First-principles data

At the DFT (PBEsol) level, LiLuNiPb (F-43m, no. 216) (+1.5% biaxial strain parallel to (001)) shows a theoretical energy band gap of 0.28 eV.
According to DFT (PBEsol), Ti4Mn3Pd (P4/mmm, no. 123) (ε = +1.6% along [110], all other strain components zero) has a net spin moment of 0.06 μB/atom.
At the hybrid DFT (HSE06) level, CaGdSeS (P4mm) (remark: not the ground state) shows an atomic volume of 23.7 Å3/atom.
At the DFT (r2SCAN) level, LuHOSe (P21/m, no. 11) (remark: doubtful) shows a hole effective mass (harmonic mean over directions) of 0.771 m0.
At the r2SCAN+D4 level, C2H3N (Cmc21, no. 36) (at 3 GPa) shows a me* of 1.02 m0.
At the DFT (r2SCAN) level, Ta4Pd3Au (Pm, no. 6) (-0.5% biaxial strain parallel to (100)) shows an atomic volume of 16.7 Å3/atom.
According to Hartree-Fock, MgZnSSe (P63mc, no. 186) has a lowest photon energy hν with α ≥ 10 μm⁻¹ of 9.680 eV, an optical reflectance for 589 nm light of 7.521 %, an optical constant n at 589 nm of 1.756, a k (589 nm) of 0.000, an optical constant n at 193 nm of 1.898 and a k (193 nm) of 0.000.
According to BEEF-vdW, Ir2Ni12CuAg (Cmmm, no. 65) has a N(E) within ~0.4 eV of EF of 1.430 states/eV per atom, a spin polarisation of the electronic states near the Fermi level of -45.19 % and a maximum local spin moment of 0.655 μB.
According to DFT (PBEsol), NbCoSi (F-43m, no. 216) (in the MoCoSi lattice) has a softest optical mode frequency at q = 0 (negative if unstable) of 315.6 cm-1.
According to hybrid DFT (HSE06), CaLaMn4Ge4 (P4/mmm, no. 123) (remark: doubtful) has an atomic volume of 20.5 Å3/atom.
At the DFT (PBEsol) level, CdSnAsSb (Cc, no. 9) shows a theoretical energy band gap of 0.00 eV.
At the SG4 level, Sn2BiSbSe2S3 (Cm) shows an optical reflectance for 589 nm light of 55.12 %, an optical constant n at 589 nm of 4.024, a k (589 nm) of 3.260, an optical constant n at 193 nm of 1.115 and a k (193 nm) of 1.625.
According to DFT (PBEsol), SrMoO3 (Imma) (-0.75% uniaxial strain along [001]) has a ΔE vs. the undeformed cell of 0.412 meV/atom and an axial stress under uniaxial loading (tensile positive) of -1.459 GPa.
At the evGW0@r2SCAN level, Ta2O5 (C2/m, no. 12) shows a theoretical energy band gap of 3.81 eV. Experiment gives Ta2O5 (phase not stated) a band gap of 4.2 eV (300 K).
At the rev-vdW-DF2 level, MgAl2SnO6 (P-3m1, no. 164) shows a formation energy of -2.61 eV atom⁻¹.
According to r2SCAN+rVV10, GeIn4STe6 (P-3m1, no. 164) has an atomic volume of 29.5 Å3/atom.
At the DFT (PBEsol) level, KSmS2 (R-3m) shows a formation energy of -1.73 eV atom⁻¹.
According to r2SCAN0, ScSb3S3Te3 (Pm, no. 6) has a theoretical lowest direct bandgap of 1.609 eV.
According to WC, Zn3S2Se (P-4m2, no. 115) (remark: doubtful: it includes the strain energy of another functional's geometry) has a formation energy of -0.78 eV atom⁻¹.
According to r2SCAN+D3(BJ), C18H10Cl2O2S2 (P-1, no. 2) (under uniaxial strain of -1.2% in the [100] direction) has an a-axis length of 3.779 Å, a b-axis lattice constant of 8.772 Å, a length of lattice vector c of 11.25 Å, a ρ of 1.761 g cm⁻³, an average nearest-neighbor distance of 1.266 Å and a minimum distance from H to its nearest neighbors of 1.080 Å. In the lab, C18H10Cl2O2S2 (P-1) shows a = 3.861, b = 8.825, c = 11.232 Å (single crystal, 130 K, single-crystal X-ray diffraction, on the paper's own axes).
At the DFT (r2SCAN) level, Ti4NiAg (P4/mmm, no. 123) (+1% biaxial strain parallel to (110)) shows an atomic volume of 15.9 Å3/atom.
At the hybrid DFT (HSE06) level, PdCu2In2 (R-3m, no. 166) (remark: without LO-TO splitting) shows a maximum zone-center phonon frequency (no LO-TO splitting) of 171 cm-1.
According to DFT (PBEsol), NaReF6 (Fm-3m) has a net spin moment of 0.25 μB/atom.
At the MS0 level, Ga3O (P6322) shows a N(E) within ~0.2 eV of EF of 0.203 states/eV per atom.
At the PBEsol+DMFT level, TiCo7 (P-6m2, no. 187) (-1.5% biaxial strain parallel to (0001)) shows a highest long-lived on-site d-electron moment in the paramagnetic (PM) phase of 0.472 μB, a maximum short-time (τ = 0) d-shell moment of 1.618 μB and a quasiparticle mass renormalisation of 1.701.
At the PET-OMat-S (machine-learned potential) level, HfRuGe (Pnma, no. 62) shows an atomic volume of 16.7 Å3/atom.
At the DFT (r2SCAN) level, YAg2Ga2 (I4/mmm, no. 139) (in the YAg2Si2 lattice) shows a bulk modulus B of 121 GPa.
According to hybrid DFT (HSE06), H4SnNI3 (R3, no. 146) has a formation energy of -0.55 eV atom⁻¹.
According to SG4, TaVNi12Ga2 (I4/mmm, no. 139) (remark: doubtful: the average over energy may be far from the value at the Fermi level itself, and can even change the other way) has a N(E) within ~0.4 eV of EF of 0.590 states/eV per atom.
According to DFT (r2SCAN), Sc4RhCu2Ga (R-3m, no. 166) has an atomic volume of 17.4 Å3/atom.
According to HISS, WMoRuCo5 (Amm2, no. 38) has a N(E) within ~0.4 eV of EF of 0.382 states/eV per atom.
At the DFT (r2SCAN) level, L10 NiFe (P4/mmm, no. 123) (remark: not the ground state) shows a N(E) within ~0.4 eV of EF of 0.820 states/eV per atom, a spin polarisation of the electronic states near the Fermi level of 0.58 % and a maximum local spin moment of 2.945 μB. When Fe0.5Ni0.5 (alloy, Fm-3m) is measured, the ordered moment is 2.54 μB (single crystal, for Fe, 300 K, disordered, neutron scattering).